Formula	Symmetry	Case	Theory	Remark	Result	experimental value
cubic NbRh₂	Fd-3m	-	HSE06	-	lowest optical phonon frequency at Γ (imaginary shown as negative) -141.3 cm-1	-
monoclinic TaAs₂	C2/m	+1.5% shear strain between [010] and [001]	LDA	-	energy relative to the unstrained structure 1.407 meV/atom; τ 1.718 GPa	-
tetragonal LuFeSi	P4/nmm	-	HISS	-	DOS within ~0.2 eV of E_F 0.476 states/eV per atom	-
Ta2NbMoSe8	Pmm2	-	rev-vdW-DF2	-	ΔH_f -0.8 eV per atom	-
rhombohedral Sc₄PtNi₂Al	R-3m	-0.5% biaxial strain in the (0001) plane	PET-OMAD-S (machine-learned potential)	-	energy relative to the unstrained structure 0.518 meV/atom; avg. in-plane stress (+ = tension) -0.993 GPa	-
orthorhombic AgCuHgSnSe₄	Ama2	-	MS0	doubtful: it includes the strain energy of another functional's geometry	ΔH_f -0.2 eV per atom	-
SbGaBr6	R-3	-	r2SCAN	-	ΔH_f -0.8 eV per atom	-
tetragonal Zn₈In	I4/mmm	-	r2SCAN	doubtful	DOS within ~0.2 eV of E_F 0.287 states/eV per atom	-
monoclinic Hf₂TaWNi₂Si₆	Cm	-	LAK	doubtful: the average over energy may be far from the value at the Fermi level itself, and can even change the other way	DOS within ~0.4 eV of E_F 0.428 states/eV per atom	-
monoclinic Mo₂Cr₃C₂	C2/m	-	SevenNet-l3i5 (machine-learned potential)	-	polycrystalline shear modulus in the Voigt-Reuss-Hill approximation 108.6 GPa; E_Hill 290.5 GPa; isotropic Poisson ratio (VRH) 0.337; longitudinal sound velocity v_l (polycrystalline) 7.270 km/s; isotropic aggregate V_S 3.606 km/s; Debye temperature from elastic constants 549.2 K	-
tetragonal Ta₂MoCo₆Al₃	P4/mmm	-	mBEEF	doubtful: it includes the strain energy of another functional's geometry	ΔH_f -0.4 eV per atom	-
tetragonal Mn₄Fe₂GeSi	P-4m2	-1.2% biaxial strain in the (001) plane	TM	doubtful	DOS within ~0.2 eV of E_F 0.347 states/eV per atom; spin polarisation near the Fermi level 76.03 %; largest local spin magnetic moment μ_spin 2.342 μB	-
Co2Pd6Ni	Fmmm	+0.75% biaxial strain in the (001) plane	EAM (force field)	-	mean atomic volume 14 A^3/atom	-
monoclinic SnGe₄SiN₈	Pm	-	PBEsol	-	mean atomic volume 13 A^3/atom	-
triclinic HfZr₂S₅Te	P1	-2% biaxial strain in the (001) plane	LC-ωPBE	-	theoretical bandgap 5.5 eV	-
cubic Zr₃TaC₄	Pm-3m	-	r2SCAN	-	bulk modulus B_0 257 GPa	-
trigonal Fr₃HF₂	P-3m1	-	HSE06	-	ρ 6.243 g cm⁻³; mean NN distance 3.138 Å; lattice parameter a 4.457 Å; unit-cell edge length c 10.95 Å; mean distance between the fluorine site and the 6 closest atoms 3.123 Å	-
hexagonal Hf₃Zr₃PdSb₂	P-62m	+4.5% biaxial strain in the (0001) plane	OFR2	-	mean atomic volume 22 A^3/atom	-
rhombohedral ordered Mg₀.₈Hg₀.₂Te	R-3m	at 2 GPa	r2SCAN	-	DOS within ~0.2 eV of E_F 0.156 states/eV per atom	-
orthorhombic ZrIr	Pmma	-	MACE-MPA-0 (machine-learned potential)	-	mean atomic volume 18 A^3/atom	ZrIr (Pm-3m): volume 18.26 Å³/atom (diffraction)
Ba2Li6In	P-3m1	-3% uniaxial strain along [0001]	LDA	doubtful: the k-mesh, or the interpolation on it, may be too coarse	DOS within ~0.2 eV of E_F 0.704 states/eV per atom; energy relative to the unstrained structure 0.801 meV/atom; tension-positive uniaxial stress -0.302 GPa	-
monoclinic ordered GaP₀.₅As₀.₅	Cm	+1% biaxial strain in the (010) plane	HLE17	-	theoretical bandgap 1.1 eV	unstrained GaP0.5As0.5 (alloy, F-43m): band gap 2.05 eV
VF3Cl	Pm-3m	-	LDA	-	theoretical bandgap 0.0 eV	-
tetragonal WMnAs	P4/nmm	-	PBEsol	not the ground state	mean atomic volume 15 A^3/atom	-